Calculated properties

## HfTiMnPd (P4mm, tetragonal)
HSE06 results
cell volume per atom: 15.5 Å3/atom

## Hf₂TiSiC₄ (P3m1, trigonal), at 2 GPa
LDA results
cell volume per atom: 13.2 Å3/atom

## AuBiOTe (Cmme), at 4.5 GPa
r²SCAN results
min. optical phonon freq. at Γ (imag. as negative): 10.67 cm⁻¹

## SnSi4Ge (Cm)
r²SCAN results
electronic density of states near the Fermi level (within about 0.4 eV): 0.093 states/eV per atom
maximum zone-centre phonon frequency ω_max of the modelled cell: 476.4 cm⁻¹

## InGa₃AlSb₅ (R3m, rhombohedral), +2% biaxial strain in the (0001) plane, other dimensions held
GAM results
strain energy Es: 6.863 meV atom⁻¹
average in-plane stress (tensile positive): 1.720 GPa

## Li₂ThSnSe₄ (P2/m, monoclinic)
r²SCAN results
heat of formation: -1.37 eV per atom

## NaSrAlF₆ (P312, trigonal)
r²SCAN results
electron band mass: 0.57 m_0

## ordered Sn₀.₂₅Si₀.₇₅ (Pmmn, orthorhombic)
HSEsol results
cell volume per atom: 22.9 Å3/atom

## MoWO5 (I4mm)
HSE06 results
bulk modulus B0: 166 GPa

## CsIrTe₂ (P3̄m1, trigonal)
PBEsol results
remark: doubtful
static k value: 14.8

## fcc Ag, +0.8% uniaxial strain along [111]
r²SCAN results
cell volume per atom: 17.3 Å3/atom
measured: unstrained Ag (Fm-3m): volume = 17.06 Å³/atom (diffraction)

## PbMgSSe (P4̄m2, tetragonal)
HISS+SOC results
cell volume per atom: 30.3 Å3/atom

## ordered AlP₀.₅Sb₀.₅ (Pmc2₁, orthorhombic)
MVS results
theoretical electronic band gap: 1.51 eV

## LuAu₂AgGa₂ (P3̄m1, trigonal)
HSE06 results
theoretical electronic band gap: 0.00 eV

## PdSe₂Br₂Cl₄ (P1̄, triclinic), at 4 GPa
HISS+SOC results
theoretical direct gap Eg,dir: 3.292 eV

## ordered LaAl₀.₅Ga₀.₅ (Amm2, orthorhombic), on the lattice of La2AlSi
r²SCAN results
min. optical phonon freq. at Γ (imag. as negative): 72.68 cm⁻¹

## TaPd2Ni (P4/mmm)
HSE06 results
min. optical phonon freq. at Γ (imag. as negative): 100.0 cm⁻¹

## TaAsP (P4/nmm, tetragonal)
LDA results
cell volume per atom: 15.6 Å3/atom

## ZrNi₂P₂ (I4/mmm, tetragonal)
r²SCAN+rVV10 results
cell volume per atom: 12.8 Å3/atom

## Mg2STe (R3m), +3% biaxial strain in the (0001) plane
LAK results
cell volume per atom: 29.4 Å3/atom

## Cu3AsO2Se2 (C2)
PBEsol results
remark: without LO-TO splitting
top zone-centre optical mode: 680 cm⁻¹

## Pt₆GaSb (Fm3̄m, cubic)
SG4 results
heat of formation: -0.34 eV per atom

## CaVNiAs2 (I-4m2)
MACE-MPA-0 (machine-learned potential) results
VRH shear modulus G: 22.09 GPa
Hill-averaged Young's modulus: 58.77 GPa
c11: 108.6 GPa
c12: 56.42 GPa
c13: 43.01 GPa
c33: 56.58 GPa

## CoAuBi₃ (P2₁/m, monoclinic), +2% biaxial strain in the (001) plane
r²SCAN results
electronic density of states near the Fermi level (within about 0.2 eV): 0.579 states/eV per atom
strain energy Es: 4.842 meV atom⁻¹
average in-plane stress (tensile positive): 1.597 GPa

## LaPbSbO₆ (P312, trigonal), +2% biaxial strain in the (11-20) plane
r²SCAN results
strain energy Es: 5.968 meV atom⁻¹
average in-plane stress (tensile positive): 3.154 GPa

## Ca3InO (Pm-3m)
LAK results
cell volume per atom: 23.8 Å3/atom

## SrLa₂SnO₆ (R3, rhombohedral)
r²SCAN+rVV10 results
theoretical electronic band gap: 4.19 eV

## Zr₃SSe₅ (P3m1, trigonal), at 2 GPa
GW (G₀W₀@HSE06) results
theoretical electronic band gap: 0.95 eV

## MoRh₆Al (P4/mmm, tetragonal)
r²SCAN+SOC results
electronic density of states near the Fermi level (within about 0.2 eV): 0.592 states/eV per atom

## CaHgBr₂ (R3̄m, rhombohedral)
HSE06 results
theoretical electronic band gap: 3.82 eV

## MgYSn2 (P4/mmm)
r²SCAN results
cell volume per atom: 24.7 Å3/atom

## Cs₂TiSe₃ (Cmcm, orthorhombic), +1% biaxial strain in the (010) plane
HSE06 results
cell volume per atom: 36.0 Å3/atom